Simulation summary

| Formula | Symmetry | System | Theory | Remark | Result | lab value |
|---|---|---|---|---|---|---|
| β-trisilicon tetranitride | - | Ge_Si-v_N associate, S = 1/2 center of charge -2 and roughly Cs symmetry, on the N site coordinated by 3 Si at 1.74 Å on average | PBEsol on HSE06 geometries | - | net spin on all the Ge atoms 0.30 electrons; net spin on all the N atoms 0.37 electrons; net spin on all the Si atoms 0.33 electrons | - |
| (465)-oriented elemental rhodium surface | Fm-3m | unreconstructed (111) vicinal | r2SCAN+rVV10 on rescaled PBEsol geometries | not checked against measurements; run without spin, though a magnetic state lies lower | work function 5.0 eV | Rh (fcc, Fm-3m): work function = 4.8 eV (photoelectric) |
| the aqueous cleavage of the Hf-O bond of Hf(OH)3-OHf(OH)3 (a cluster model of HfO2) by HF2⁻ with NH4⁺ | - | 3 further explicit waters, etchant at 1 mol/L, its parts already together, a path on which the metal first binds the new group | r2SCAN-D4/SMD//B3LYP-D4 | this method missed its lab check; the change with temperature is unreliable; the metal has fewer neighbors than in many solids, so may react far more easily than its film; the metal may hold too few waters; ωB97M-V's barriers on metals are below measured ones; forms with a further bridge, which can be much lower, were left out | log10 of the Eyring rate per bond in s⁻¹ (80 °C, 1 mol/L of preassociated etchant) 1.0 | - |
| fluorinated monoclinic HfO2(-111), with 18.3 F per nm² | - | In atom (in C2H6In; bonded to 2 C, and to 2 F of the surface) of reacted InMe3 (split into C2H6In (on F) and CH3 (on Hf)), coverage 0.76 per nm² | PBEsol ΔSCF on r2SCAN+rVV10 geometries | not checked against measurements; the surface is metastable, as it has a lower form; other products may be lower | core-level In 3d5/2 binding-energy shift (relative to In bonded to 3 C in gaseous InMe3) 1.48 eV | - |
| gaseous Bi(NH2) | - | name: amidobismuth | ωB97M-V//ωB97X-D3(BJ) | not checked against measurements | vertical ionization energy 7.48 eV; adiabatic ionization energy 7.32 eV; vertical electron affinity 0.90 eV; adiabatic electron affinity 1.01 eV; anion vertical detachment energy 1.03 eV | - |
| Si(100)-(2×1) slab fully F-capped at the dimers, one F per dimer atom | - | etch step (*Ge)2SiF2 → the surface without it + SiF2(g) (SiF2 leaving; once the site has reacted with 1 F2; Ge in place of three of the site's Si neighbours), periodic surface cell, 1.18 nm² in area | r2SCAN+rVV10 | this method missed its lab check on barriers; a lower path may exist; no saddle was found | activation barrier 2.98 eV; overall barrier (largest rise from any state to a later one, desorption included) 2.98 eV | - |
| amorphous indium-gallium oxide (1:1 In:Ga) | - | Ga atom (neighbours O at 1.86, 1.87, 1.90, 1.94 and 2.22 Å; nearest metal Ga at 3.15 Å; 4.26 Å from the defect) at an O vacancy holding one H (charge 0; as H on metal; the missing O was bonded to 3 In; nearest metals In at 1.9 Å, In at 2.1 Å, Ga at 3.2 Å, In at 3.3 Å and In at 3.5 Å) | HSE06 on r2SCAN geometries | a learned potential made the glass; it may ionize in a larger cell; this form is never the stable one in HSE06 | net s spin on the atom (in its PAW sphere) 0.005 electrons; net p spin on the atom (in its PAW sphere) 0.006 electrons; net d spin on the atom (in its PAW sphere) 0.002 electrons | - |
| amorphous InGaZnO4 | - | Ga atom (bonded to 4 O; to 6 O without the defect; 2.38 Å from the defect) at an O vacancy (charge +2; the missing O was bonded to 2 In and 1 Ga; nearest metals Ga at 2.4 Å, In at 2.5 Å, In at 2.5 Å, Ga at 3.0 Å and Zn at 3.1 Å) | HSE06 on r2SCAN geometries | such values missed their lab check; a learned potential made the glass | quadrupole coupling C_Q of ⁷¹Ga -22.0 MHz | - |
| (011) twin boundary in MnP-type NiSi with interstitial oxygen | - | 3.01 solute atoms/nm² | r2SCAN + Landauer transport | this method missed its lab check on pure metals' clean boundaries; may not be converged | specific resistance added to the clean boundary's -0.030 fΩ m²; specific resistance 1.81 fΩ m²; mean electron reflection probability 50.5 %; Landauer conductance per area 0.2790 ×10¹⁵ S/m² | - |
| the gas-phase dissociation HfOF → HfF + O | - | - | ωB97M-V//ωB97X-D3(BJ) | not checked against measurements | bond dissociation energy at 0 K 7.05 eV | - |
| gas-phase dissociative electron attachment e⁻ + Mo(NtBu)2Me2 → Mo(NtBu)Me2 + NtBu⁻ | - | - | B2GP-PLYP-D3(BJ)//ωB97X-D3(BJ) | not checked against measurements; the double hybrid and the other functionals disagree | thermochemical threshold energy at 0 K 5.50 eV | - |
| layer of C adatoms on the Si-terminated (111) surface of NiSi2 | - | slab area 1.15 × 10⁻¹⁴ cm² per cell | r2SCAN+rVV10//rev-vdW-DF2 | not checked against measurements; the surface itself rearranges; lies above a mixture of thinner and denser layers in rev-vdW-DF2; may be far too high, as forms that rebuild the surface were set aside | mean formation energy per adsorbate (5.2 per nm², against CH4(g) and H2(g)) 2.99 eV | - |
| SiI2N(C(CH3)(NCH3))(CH3)_ad → SiIN(C(CH3)(NCH3))(CH3)_ad + I_ad on CoSi2(111) (Si termination) | - | - | rev-vdW-DF2 | this method missed its lab check | activation barrier from the adsorbed reactant 0.21 eV | - |
| wurtzite zinc monoxide | - | point defect Bi_Zn, in the q = +1 charge state | DFT-r2SCAN | such values missed their lab check, which had only other elements | initial-state Zn 2p binding-energy shift from the perfect crystal (mean over 10 atoms 3.3 Å from the defect's centre) 0.56 eV | - |
| amorphous gallium-zinc oxide (5:1 Ga:Zn) | - | O atom (bonded to 2 Ga and 2 Zn; 3.36 Å from the defect) at an O vacancy (charge 0; the missing O was bonded to 3 Ga; nearest metals Ga at 1.5 Å, Ga at 1.9 Å, Ga at 2.5 Å, Ga at 3.1 Å and Ga at 3.5 Å) | HSE06 on r2SCAN geometries | such values missed their lab check; a learned potential made the glass | quadrupole coupling C_Q of ¹⁷O -3.88 MHz | - |
| Y2O3(111) (bixbyite, Ia-3, fluorinated surface, 3.1 F/nm²) | - | reaction Y(acac)* + F* + Sn(acac)2(g) → Y(acac)2* + SnF(acac)(g) at a top Y atom (originally bonded to 3 O and 3 F), periodic surface cell, 1.94 nm² in area | r2SCAN+rVV10 | not checked against measurements; a state may be metastable | reaction energy of the ligand's uptake -0.01 eV | - |
| L12 ScPd3 | Pm-3m | - | RPBE | - | lattice constant a 4.045 Å | a = 3.958 Å (diffraction) |
| the reaction OH* → H* + O* on Mo(321) | - | - | harmonic transition-state theory on rev-vdW-DF2 | this method missed its lab check on barriers | log10 of the forward rate constant in s⁻¹ (200 °C) 5.7; log10 of the forward rate constant in s⁻¹ (300 °C) 7.0; log10 of the forward rate constant in s⁻¹ (400 °C) 7.8; log10 of the backward rate constant in s⁻¹ (300 °C, per site at unit coverages) -0.5 | - |
| an extra O atom in amorphous Ta36Si14N50 | - | in one cell, at the most stable site, with nearby atoms Si 1.66, Ta 1.99, Ta 2.14 Å away, without zero-point energy | DFT-r2SCAN | not checked against measurements; a learned potential made the glass | solution energy at the most stable site (per atom, from triplet O2 gas) -4.56 eV | - |
| gas-phase abstraction from NbBr5 by CH3 to form NbBr4 and CH3Br | - | - | r2SCAN-D4//ωB97X-D3(BJ) | the same calculation in ωB97M-V missed its lab check on activation energies | activation enthalpy at 298 K (from separated reactants, doublet path) -2.4 kJ/mol | - |
| neutral Mo atom interacting with a neutral Hf atom in vacuum | - | spin treatment: unrestricted, state: lowest found | scalar-relativistic r2SCAN | - | net number of unpaired spins (0.8 Å apart) 0.00; net number of unpaired spins (0.9 Å apart) 0.00; net number of unpaired spins (1 Å apart) 0.00; net number of unpaired spins (1.1 Å apart) 0.00; net number of unpaired spins (1.2 Å apart) 0.00; net number of unpaired spins (1.3 Å apart) 0.00 | - |
| one added water molecule (whole or as two hydroxyls) in amorphous In-Zn oxide (In:Zn = 1:1) | - | mean over sites beside voids, Fermi level at the conduction band minimum, against water vapour | HISS | a learned potential made the glass; not checked against measurements, and a related check on crystals missed; without dispersion | formation energy (charge 0, as two hydroxyls) -1.10 eV; formation energy (charge 0, as a whole molecule) -0.35 eV | - |
| otherwise adsorbate-free β2(2×4) GaAs(001) | - | reaction C2H5* → H* + C2H4(g) (β-hydride elimination; the group's β H atom goes to a surface As atom that is bonded to its site) at a threefold atom at the trench's edge and the dimer atom that it bears (Ga-C2H5 and bare As), slab model with a 2.55 nm² lateral cell | r2SCAN+rVV10 | - | length of the new H-As bond in the product 1.51 Å | - |
| an isolated pair of neutral Au atoms | - | lowest electronic state found | scalar-relativistic r2SCAN | - | energy of the next electron configuration found above the lowest (0.45 Å apart) 0.84 eV; energy of the next electron configuration found above the lowest (0.5 Å apart) 0.37 eV; energy of the next electron configuration found above the lowest (1.1 Å apart) 0.38 eV; energy of the next electron configuration found above the lowest (1.2 Å apart) 0.76 eV; energy of the next electron configuration found above the lowest (1.3 Å apart) 0.26 eV | - |